Computed values

cubic iron (Fe) (Fm-3m), +1.5% uniaxial strain along [111], other dimensions held by WC => calculated band gap 0.00 eV; vs lab value: unstrained Fe (phase not stated): band gap = 0 eV (a metal, no gap)
tetragonal LiLuO2 (I41/amd), -0.75% biaxial strain in the (110) plane by DFT-HSE06 => calculated band gap 5.81 eV
Cd5Hg2STe6 (Cm), +2.4% biaxial strain in the (001) plane by DFT-HSE06 => calculated band gap 0.90 eV
tetragonal GeHf2 (I4/mcm), +3% uniaxial strain along [110], other dimensions held by DFT-HSE06 => calculated band gap 0.00 eV; vs lab value: unstrained GeHf2 (I4/mcm): band gap = 0 eV (metallic, no gap)
tetragonal tungsten (W) (I4/mmm) by HSEsol => calculated band gap 0.00 eV; vs lab value: W (Im-3m): band gap = 0 eV (a metal, no gap)
tetragonal strontium aluminum tantalate (Sr2AlTaO6) (P4/mmm), started as P4/mmm (form 1) by DFT-HSE06 => calculated band gap 4.25 eV
tetragonal Cu3NiTi12 (I4/mmm) by DFT-r2SCAN => calculated band gap 0.00 eV
Ag3AsS4 (Pmn21), +2.25% shear strain between [100] and [010] by r2SCAN50 => calculated band gap 4.36 eV
monoclinic cobalt metaborate (CoB2O4) (C2/c), spins up-down-up-down by DFT-PBEsol => calculated band gap 0.00 eV
orthorhombic Ga2Ru (Fddd) by GW (G₀W₀@r2SCAN) => calculated band gap 0.96 eV; vs lab value: optical gap = 0.85 eV (300 K, direct)
rhombohedral F6MoSb (R-3) by r2SCAN50 => calculated band gap 7.28 eV
C4H4Cl2 (P-1), at 1.5 GPa by rVV10 => calculated band gap 2.22 eV
Zr3O (R-3c), +1% biaxial strain in the (11-20) plane by DFT-HSE06 => calculated band gap 0.00 eV
tetragonal ordered Pd4Te0.5S0.5 (P-4), +4.5% shear strain between [110] and [001] by DFT-HSE06 => calculated band gap 0.00 eV
monoclinic CdIn4Se7 (C2/c) by DFT-HSE06 => calculated band gap 1.10 eV
Cs3Na2Cl3IBr (I-4m2) by B1WC => calculated band gap 4.48 eV
tetragonal Ca2CrIO3 (P4/nmm) by HSE06+D3(BJ) => calculated band gap 3.59 eV
rhombohedral Bi2Ge3Te6 (R3m), +1.5% uniaxial strain along [11-20] by BEEF-vdW => calculated band gap 0.00 eV; vs lab value: unstrained Bi2Ge3Te6 (R-3m): band gap = 0.24 eV (0 K, intrinsic conductivity against temperature)
rhombohedral Bi2O6SnSr (R3), -0.8% biaxial strain in the (10-10) plane by DFT-HSE06 (remark: doubtful: the cells may differ in a second way, such as a distortion that only some of them made, so their differences needn't come from the stated change) => calculated band gap 4.37 eV
hexagonal yttrium oxyfluoride (YOF) (P63/mmc) by DFT-r2SCAN => calculated band gap 4.56 eV; vs lab value: YOF (R-3m): band gap = 7.2 eV (powder)
tetragonal CuPS3 (P42/mnm), at 3 GPa by DFT-HSE06 => calculated band gap 2.26 eV; vs lab value: CuPS3 (P42/mnm) at ambient pressure: band gap = 2.2 eV (298 K, UV-vis diffuse reflectance)
rhombohedral CsCuF6 (R-3), +1.5% biaxial strain in the (10-10) plane by r2SCAN+SOC => calculated band gap 1.31 eV
tetragonal AuCo4 (I4/m), spins ferromagnetic by DFT-HSE06 => calculated band gap 0.00 eV
cubic Nb3W5 (Im-3m) by HSE03+SOC => calculated band gap 0.00 eV